{"formula": "Y3Cu9Al2", "sg": "Immm", "xc": "DFT (r2SCAN)", "remark": "metallic, and in good metals electrons carry most of the heat", "bulk modulus divided by modulus of rigidity": 2.73, "longitudinal speed of sound [km/s]": 4.88, "sound velocity vT (shear mode) [km/s]": 2.42, "vm [km/s]": 2.72, "Debye temp. [K]": 321, "lower limit of lattice thermal conductivity [W/(m K)]": 0.85}
{"formula": "PdNi3TiZr2As4", "sg": "Pm", "xc": "DFT (r2SCAN)", "remark": "metallic, and in good metals electrons carry most of the heat", "bulk modulus divided by modulus of rigidity": 2.05, "longitudinal speed of sound [km/s]": 5.55, "sound velocity vT (shear mode) [km/s]": 3.01, "vm [km/s]": 3.36, "Debye temp. [K]": 397, "lower limit of lattice thermal conductivity [W/(m K)]": 1.0}
{"formula": "InAuAgHf", "sg": "F-43m", "xc": "DFT (r2SCAN)", "remark": "metallic, and in good metals electrons carry most of the heat", "bulk modulus divided by modulus of rigidity": 4.84, "longitudinal speed of sound [km/s]": 3.61, "sound velocity vT (shear mode) [km/s]": 1.45, "vm [km/s]": 1.65, "Debye temp. [K]": 184, "lower limit of lattice thermal conductivity [W/(m K)]": 0.51}
{"formula": "ScIrPdSn", "sg": "F-43m", "xc": "DFT (r2SCAN)", "remark": "metallic, and in good metals electrons carry most of the heat", "bulk modulus divided by modulus of rigidity": 4.67, "longitudinal speed of sound [km/s]": 4.36, "sound velocity vT (shear mode) [km/s]": 1.78, "vm [km/s]": 2.01, "Debye temp. [K]": 233, "lower limit of lattice thermal conductivity [W/(m K)]": 0.66}
{"formula": "Sr4Ti3TaO12", "sg": "Im-3m", "xc": "r2SCAN+U", "remark": "metallic, and in good metals electrons carry most of the heat", "bulk modulus divided by modulus of rigidity": 1.62, "longitudinal speed of sound [km/s]": 7.59, "sound velocity vT (shear mode) [km/s]": 4.42, "vm [km/s]": 4.90, "Debye temp. [K]": 633, "lower limit of lattice thermal conductivity [W/(m K)]": 1.7}
{"formula": "RhPd3Sn4", "sg": "Pm", "xc": "DFT (r2SCAN)", "remark": "metallic, and in good metals electrons carry most of the heat", "bulk modulus divided by modulus of rigidity": 2.82, "longitudinal speed of sound [km/s]": 4.25, "sound velocity vT (shear mode) [km/s]": 2.09, "vm [km/s]": 2.34, "Debye temp. [K]": 261, "lower limit of lattice thermal conductivity [W/(m K)]": 0.65}
{"formula": "ZnCuBa2O2Se2", "sg": "P3m1", "xc": "DFT (r2SCAN)", "bulk modulus divided by modulus of rigidity": 2.42, "longitudinal speed of sound [km/s]": 3.95, "sound velocity vT (shear mode) [km/s]": 2.04, "vm [km/s]": 2.28, "Debye temp. [K]": 241, "lower limit of lattice thermal conductivity [W/(m K)]": 0.56}
{"formula": "Ga3InSr2", "sg": "Cm", "xc": "DFT (r2SCAN)", "remark": "metallic, and in good metals electrons carry most of the heat", "bulk modulus divided by modulus of rigidity": 1.39, "longitudinal speed of sound [km/s]": 3.99, "sound velocity vT (shear mode) [km/s]": 2.42, "vm [km/s]": 2.68, "Debye temp. [K]": 272, "lower limit of lattice thermal conductivity [W/(m K)]": 0.57}
{"formula": "Hf2CuAuGa2", "sg": "P3m1", "xc": "DFT (r2SCAN)", "remark": "metallic, and in good metals electrons carry most of the heat", "bulk modulus divided by modulus of rigidity": 1.83, "longitudinal speed of sound [km/s]": 4.47, "sound velocity vT (shear mode) [km/s]": 2.51, "vm [km/s]": 2.80, "Debye temp. [K]": 323, "lower limit of lattice thermal conductivity [W/(m K)]": 0.79}
{"formula": "VSiO9P2", "sg": "P4/ncc", "xc": "r2SCAN+U", "bulk modulus divided by modulus of rigidity": 0.74, "longitudinal speed of sound [km/s]": 5.72, "sound velocity vT (shear mode) [km/s]": 3.97, "vm [km/s]": 4.32, "Debye temp. [K]": 562, "lower limit of lattice thermal conductivity [W/(m K)]": 1.5}
{"formula": "Ni4Ti2ZrSb4", "sg": "I-42m", "xc": "DFT (r2SCAN)", "bulk modulus divided by modulus of rigidity": 1.80, "longitudinal speed of sound [km/s]": 5.41, "sound velocity vT (shear mode) [km/s]": 3.06, "vm [km/s]": 3.40, "Debye temp. [K]": 380, "lower limit of lattice thermal conductivity [W/(m K)]": 0.90}
{"formula": "Al2SrSe4", "sg": "Cccm", "xc": "r2SCAN+rVV10", "bulk modulus divided by modulus of rigidity": 1.60, "longitudinal speed of sound [km/s]": 4.06, "sound velocity vT (shear mode) [km/s]": 2.37, "vm [km/s]": 2.63, "Debye temp. [K]": 262, "lower limit of lattice thermal conductivity [W/(m K)]": 0.55}
{"formula": "MnSrF6", "sg": "R-3m", "xc": "r2SCAN+U", "bulk modulus divided by modulus of rigidity": 2.41, "longitudinal speed of sound [km/s]": 4.96, "sound velocity vT (shear mode) [km/s]": 2.56, "vm [km/s]": 2.87, "Debye temp. [K]": 369, "lower limit of lattice thermal conductivity [W/(m K)]": 1.0}
{"formula": "Pb3Tl5Br12", "sg": "P-62m", "xc": "r2SCAN+rVV10", "remark": "metallic, and in good metals electrons carry most of the heat", "bulk modulus divided by modulus of rigidity": 3.11, "longitudinal speed of sound [km/s]": 1.92, "sound velocity vT (shear mode) [km/s]": 0.91, "vm [km/s]": 1.02, "Debye temp. [K]": 94, "lower limit of lattice thermal conductivity [W/(m K)]": 0.20}
{"formula": "Al4NiNd", "sg": "Cmcm", "xc": "DFT (r2SCAN)", "remark": "metallic, and in good metals electrons carry most of the heat", "bulk modulus divided by modulus of rigidity": 1.44, "longitudinal speed of sound [km/s]": 6.11, "sound velocity vT (shear mode) [km/s]": 3.67, "vm [km/s]": 4.06, "Debye temp. [K]": 464, "lower limit of lattice thermal conductivity [W/(m K)]": 1.1}
{"formula": "ScPd6Ag", "sg": "P4/mmm", "xc": "DFT (r2SCAN)", "remark": "metallic, and in good metals electrons carry most of the heat", "bulk modulus divided by modulus of rigidity": 3.28, "longitudinal speed of sound [km/s]": 4.60, "sound velocity vT (shear mode) [km/s]": 2.14, "vm [km/s]": 2.41, "Debye temp. [K]": 287, "lower limit of lattice thermal conductivity [W/(m K)]": 0.79}
{"formula": "In2NiSc6", "sg": "P-62m", "xc": "DFT (r2SCAN)", "remark": "metallic, and in good metals electrons carry most of the heat", "bulk modulus divided by modulus of rigidity": 1.86, "longitudinal speed of sound [km/s]": 5.19, "sound velocity vT (shear mode) [km/s]": 2.90, "vm [km/s]": 3.23, "Debye temp. [K]": 342, "lower limit of lattice thermal conductivity [W/(m K)]": 0.77}
{"formula": "MnMg2O4", "sg": "Cmmm", "xc": "r2SCAN+U", "bulk modulus divided by modulus of rigidity": 1.41, "longitudinal speed of sound [km/s]": 8.23, "sound velocity vT (shear mode) [km/s]": 4.97, "vm [km/s]": 5.49, "Debye temp. [K]": 752, "lower limit of lattice thermal conductivity [W/(m K)]": 2.1}
{"formula": "AgPd6Mn", "sg": "P4/mmm", "xc": "DFT (r2SCAN)", "remark": "metallic, and in good metals electrons carry most of the heat", "bulk modulus divided by modulus of rigidity": 3.25, "longitudinal speed of sound [km/s]": 4.54, "sound velocity vT (shear mode) [km/s]": 2.12, "vm [km/s]": 2.39, "Debye temp. [K]": 287, "lower limit of lattice thermal conductivity [W/(m K)]": 0.80}
{"formula": "Sr2CaWO6", "sg": "Fm-3m", "xc": "DFT (r2SCAN)", "bulk modulus divided by modulus of rigidity": 2.37, "longitudinal speed of sound [km/s]": 5.88, "sound velocity vT (shear mode) [km/s]": 3.06, "vm [km/s]": 3.42, "Debye temp. [K]": 421, "lower limit of lattice thermal conductivity [W/(m K)]": 1.1}
{"formula": "ZnMn3La2Ge4", "sg": "P-4m2", "xc": "DFT (r2SCAN)", "remark": "metallic, and in good metals electrons carry most of the heat", "bulk modulus divided by modulus of rigidity": 1.44, "longitudinal speed of sound [km/s]": 4.77, "sound velocity vT (shear mode) [km/s]": 2.86, "vm [km/s]": 3.16, "Debye temp. [K]": 349, "lower limit of lattice thermal conductivity [W/(m K)]": 0.80}
{"formula": "Mg3Cr2Si3O12", "sg": "Ia-3d", "xc": "r2SCAN+U", "bulk modulus divided by modulus of rigidity": 2.39, "longitudinal speed of sound [km/s]": 8.15, "sound velocity vT (shear mode) [km/s]": 4.22, "vm [km/s]": 4.73, "Debye temp. [K]": 658, "lower limit of lattice thermal conductivity [W/(m K)]": 2.0}
{"formula": "Ir3Rh4Fe2", "sg": "C2/m", "xc": "DFT (r2SCAN)", "remark": "metallic, and in good metals electrons carry most of the heat", "bulk modulus divided by modulus of rigidity": 1.88, "longitudinal speed of sound [km/s]": 5.63, "sound velocity vT (shear mode) [km/s]": 3.14, "vm [km/s]": 3.50, "Debye temp. [K]": 436, "lower limit of lattice thermal conductivity [W/(m K)]": 1.2}
{"formula": "zinc(II) oxide (ZnO)", "sg": "Pbca", "xc": "DFT (r2SCAN)", "bulk modulus divided by modulus of rigidity": 3.91, "longitudinal speed of sound [km/s]": 5.78, "sound velocity vT (shear mode) [km/s]": 2.53, "vm [km/s]": 2.85, "Debye temp. [K]": 367, "lower limit of lattice thermal conductivity [W/(m K)]": 1.1, "experiment": "ZnO (wurtzite, P63mc): Debye temperature 416 K (extrapolated to 0 K); ZnO (zincite, P63mc): longitudinal speed of sound 6.4 km/s, transverse speed of sound 2.95 km/s"}
{"formula": "4H-barium manganese trioxide", "xc": "r2SCAN+U", "bulk modulus divided by modulus of rigidity": 1.60, "longitudinal speed of sound [km/s]": 6.23, "sound velocity vT (shear mode) [km/s]": 3.64, "vm [km/s]": 4.03, "Debye temp. [K]": 514, "lower limit of lattice thermal conductivity [W/(m K)]": 1.4, "experiment": "BaMnO3 (15R hexagonal perovskite, R-3m): Debye temperature 358 K (ceramic, calorimetric, relaxation calorimetry)"}
{"formula": "SnMgCu2Te4", "sg": "I-4", "xc": "r2SCAN+rVV10", "bulk modulus divided by modulus of rigidity": 2.52, "longitudinal speed of sound [km/s]": 3.72, "sound velocity vT (shear mode) [km/s]": 1.90, "vm [km/s]": 2.13, "Debye temp. [K]": 205, "lower limit of lattice thermal conductivity [W/(m K)]": 0.44}
{"formula": "Ba4RhO6", "sg": "R-3c", "xc": "DFT (r2SCAN)", "bulk modulus divided by modulus of rigidity": 2.16, "longitudinal speed of sound [km/s]": 4.61, "sound velocity vT (shear mode) [km/s]": 2.47, "vm [km/s]": 2.76, "Debye temp. [K]": 317, "lower limit of lattice thermal conductivity [W/(m K)]": 0.79}
{"formula": "IrRhLa2", "sg": "Amm2", "xc": "DFT (r2SCAN)", "remark": "metallic, and in good metals electrons carry most of the heat", "bulk modulus divided by modulus of rigidity": 4.13, "longitudinal speed of sound [km/s]": 3.39, "sound velocity vT (shear mode) [km/s]": 1.45, "vm [km/s]": 1.64, "Debye temp. [K]": 170, "lower limit of lattice thermal conductivity [W/(m K)]": 0.42}
{"formula": "BiBaF5", "sg": "C2/c", "xc": "DFT (r2SCAN)", "bulk modulus divided by modulus of rigidity": 3.05, "longitudinal speed of sound [km/s]": 3.93, "sound velocity vT (shear mode) [km/s]": 1.88, "vm [km/s]": 2.11, "Debye temp. [K]": 250, "lower limit of lattice thermal conductivity [W/(m K)]": 0.68}
{"formula": "MoVGaO6", "sg": "P4_2nm", "xc": "r2SCAN+U", "bulk modulus divided by modulus of rigidity": 2.02, "longitudinal speed of sound [km/s]": 8.53, "sound velocity vT (shear mode) [km/s]": 4.66, "vm [km/s]": 5.19, "Debye temp. [K]": 710, "lower limit of lattice thermal conductivity [W/(m K)]": 2.1}
{"formula": "C12H8BrFO", "sg": "Cc", "xc": "r2SCAN+rVV10", "bulk modulus divided by modulus of rigidity": 3.71, "longitudinal speed of sound [km/s]": 2.99, "sound velocity vT (shear mode) [km/s]": 1.33, "vm [km/s]": 1.50, "Debye temp. [K]": 203, "lower limit of lattice thermal conductivity [W/(m K)]": 0.65}
{"formula": "KZn2(BO3)Br2", "sg": "R32", "xc": "DFT (r2SCAN)", "bulk modulus divided by modulus of rigidity": 2.57, "longitudinal speed of sound [km/s]": 4.07, "sound velocity vT (shear mode) [km/s]": 2.06, "vm [km/s]": 2.31, "Debye temp. [K]": 244, "lower limit of lattice thermal conductivity [W/(m K)]": 0.57}